{"formula": "tetragonal Fe2 Mn1 Ni1", "sg": "I4/mmm, #139", "case": "neutral point defect Fe_Ni, 36 atoms/cell", "xc": "DFT-r2SCAN", "remark": "doubtful: it relaxed to a cell whose proportions differ from the given one's by over 8%", "density of states within about 0.4 eV of the Fermi level [states/eV per atom]": 0.741, "spin polarisation near the Fermi level [%]": -50.42, "net spin moment of the cell [μB]": 89.55, "largest spin moment on one atom [μB]": 3.561}
{"formula": "PdCu4In", "sg": "F-43m", "case": "neutral H interstitial, 24-atom cell", "xc": "AM05", "density of states within about 0.4 eV of the Fermi level [states/eV per atom]": 0.335}
{"formula": "tetragonal Ge1 Ir2 La1 Si1", "sg": "I4mm, #107", "case": "neutral point defect V_Ir, 25 atoms/cell", "xc": "DFT-r2SCAN", "density of states within about 0.4 eV of the Fermi level [states/eV per atom]": 0.392}
{"formula": "tetragonal Al2 Cu1 Pt3", "sg": "P4/mmm, #123", "xc": "r2SCAN+SOC", "density of states within about 0.4 eV of the Fermi level [states/eV per atom]": 0.292}
{"formula": "Pt7Sn", "sg": "Fm-3m", "case": "Ni substituting for Pt (next to 12 Pt), 1 in 28", "xc": "DFT-HSE06", "density of states within about 0.4 eV of the Fermi level [states/eV per atom]": 0.609, "spin polarisation near the Fermi level [%]": -20.91, "largest spin moment on one atom [μB]": 1.452}
{"formula": "MgPt2Al", "sg": "I4/mmm", "case": "neutral Pt vacancy, 32-atom cell", "xc": "TM", "density of states within about 0.4 eV of the Fermi level [states/eV per atom]": 0.296}
{"formula": "hexagonal Bi2 Ti1 Zr6", "sg": "P-62m, #189", "xc": "WC", "density of states within about 0.4 eV of the Fermi level [states/eV per atom]": 0.850}
{"formula": "tetragonal Al6 Cu1 Ni4 Pt1", "sg": "P4mm, #99", "case": "neutral point defect Al_Ni (site 1 of 4), 24 atoms/cell", "xc": "mBEEF", "density of states within about 0.4 eV of the Fermi level [states/eV per atom]": 0.308}
{"formula": "rhombohedral Al4 C6 Ti3", "sg": "R-3m, #166", "xc": "HISS", "density of states within about 0.4 eV of the Fermi level [states/eV per atom]": 0.087}
{"formula": "cubic N1 Ni2 W3", "sg": "P4132, #213", "case": "neutral point defect V_W, 24 atoms/cell", "xc": "optPBE-vdW", "density of states within about 0.4 eV of the Fermi level [states/eV per atom]": 0.703}
{"formula": "tetragonal Cu1 Rh1", "sg": "I41/amd, #141", "case": "neutral point defect Cu_Rh, 32 atoms/cell", "xc": "DFT-HSE06", "density of states within about 0.4 eV of the Fermi level [states/eV per atom]": 0.630}
{"formula": "orthorhombic Mo1 Nb2 Si8 W1", "sg": "Cmm2, #35", "case": "neutral point defect H_i, 36 atoms/cell", "xc": "r2SCAN+SOC", "density of states within about 0.4 eV of the Fermi level [states/eV per atom]": 0.239}
{"formula": "cubic Co4 Nb1 Zr1", "sg": "F-43m, #216", "case": "neutral point defect Zr_Co, 24 atoms/cell", "xc": "DFT-r2SCAN", "density of states within about 0.4 eV of the Fermi level [states/eV per atom]": 1.079, "spin polarisation near the Fermi level [%]": 2.35, "net spin moment of the cell [μB]": 19.47, "largest spin moment on one atom [μB]": 1.508}
{"formula": "hexagonal C7 Nb2 W5", "sg": "P-6m2, #187", "case": "point defect N_C (site 2 of 4), 14.3% N-doped", "xc": "DFT-r2SCAN", "density of states within about 0.4 eV of the Fermi level [states/eV per atom]": 0.261}
{"formula": "orthorhombic Al12 Mo1 Ti1 W2", "sg": "Pmm2, #25", "case": "neutral point defect V_Al (site 7 of 8), 32 atoms/cell", "xc": "SOGGA", "density of states within about 0.4 eV of the Fermi level [states/eV per atom]": 0.343}
{"formula": "orthorhombic Ir1 La1 Pd1 Sb2", "sg": "Cmme, #67", "case": "point defect P_Sb (4-fold site), 1 out of 12", "xc": "DFT-PBEsol", "density of states within about 0.4 eV of the Fermi level [states/eV per atom]": 0.419}
{"formula": "tetragonal Mo1 N1 Ta1", "sg": "P4/nmm, #129", "case": "point defect Zr_Mo, 1 out of 8", "xc": "DFT-PBEsol", "density of states within about 0.4 eV of the Fermi level [states/eV per atom]": 0.343}
{"formula": "Sc4RuIr3", "sg": "I4/mmm", "xc": "DFT-PBEsol", "density of states within about 0.4 eV of the Fermi level [states/eV per atom]": 0.298}
{"formula": "monoclinic Cu8 Hf1 In3", "sg": "Cm, #8", "xc": "optPBE-vdW", "density of states within about 0.4 eV of the Fermi level [states/eV per atom]": 0.286}
{"formula": "Cu2AlTeSe2", "sg": "Cmc21", "xc": "HISS", "density of states within about 0.4 eV of the Fermi level [states/eV per atom]": 0.441}
{"formula": "CuAl2-type CuIn2", "xc": "DFT-PBEsol", "density of states within about 0.4 eV of the Fermi level [states/eV per atom]": 0.341}
{"formula": "Pd2Mn2PtNi2", "sg": "Amm2", "xc": "DFT-PBEsol", "remark": "not the ground state", "density of states within about 0.4 eV of the Fermi level [states/eV per atom]": 1.129, "spin polarisation near the Fermi level [%]": -15.27, "largest spin moment on one atom [μB]": 3.792, "energy of mixing from Pd2Pt3Ni2 and Pd2Mn3Ni2 in the I4mm structure [meV/atom]": -98.04}
{"formula": "hexagonal Ga1 Mg1 Pt2", "sg": "P63/mmc, #194", "xc": "DFT-HSE06", "density of states within about 0.4 eV of the Fermi level [states/eV per atom]": 0.315}
{"formula": "hexagonal Hf1 Mo1 N3 Zr1", "sg": "P63mc, #186", "case": "point defect O_N (next to 3 Hf and 3 Mo), 1 out of 24", "xc": "DFT-r2SCAN", "density of states within about 0.4 eV of the Fermi level [states/eV per atom]": 0.412}
{"formula": "orthorhombic Ge3 Sc5", "sg": "Fmmm, #69", "case": "point defect Mo_Sc (14-fold site), 1 out of 20", "xc": "DFT-HSE06", "density of states within about 0.4 eV of the Fermi level [states/eV per atom]": 0.591}
{"formula": "hexagonal Al1 C3 Ti4", "sg": "P63/mmc, #194", "case": "point defect Hf_Ti (3-fold site), 4.17% Hf-doped", "xc": "DFT-r2SCAN", "density of states within about 0.4 eV of the Fermi level [states/eV per atom]": 0.265}
{"formula": "B20 PdAl", "case": "point defect Zn_Al, 1 out of 16", "xc": "r2SCAN+SOC", "density of states within about 0.4 eV of the Fermi level [states/eV per atom]": 0.289}
{"formula": "rhombohedral Nb1 O6 Pb2 Zr1", "sg": "R3m, #160", "case": "point defect Ag_Pb (site 1 of 2), 1 out of 8", "xc": "DFT-PBEsol", "density of states within about 0.4 eV of the Fermi level [states/eV per atom]": 0.271}
{"formula": "cubic Ga2 N1 Ti3", "sg": "P4132, #213", "case": "point defect P_N, 1 out of 4", "xc": "DFT (LDA)", "density of states within about 0.4 eV of the Fermi level [states/eV per atom]": 0.682}
{"formula": "CsCl-type iron monoaluminide", "xc": "DFT-r2SCAN", "density of states within about 0.4 eV of the Fermi level [states/eV per atom]": 1.036, "spin polarisation near the Fermi level [%]": -78.90, "largest spin moment on one atom [μB]": 0.867, "observed": "ordered moment = 0 μB (for Fe)"}
{"formula": "orthorhombic Ni1 Rh5 Ta2", "sg": "Pbam, #55", "xc": "DFT-PBEsol", "density of states within about 0.4 eV of the Fermi level [states/eV per atom]": 0.642}
{"formula": "hexagonal Mn1 Sb2 Sc3 Zr3", "sg": "P-62m, #189", "case": "point defect Re_Mn, 16.7% Re-doped", "xc": "r2SCAN+rVV10", "density of states within about 0.4 eV of the Fermi level [states/eV per atom]": 0.847, "spin polarisation near the Fermi level [%]": 26.78, "net spin moment of the cell [μB]": 12.7, "largest spin moment on one atom [μB]": 3.218}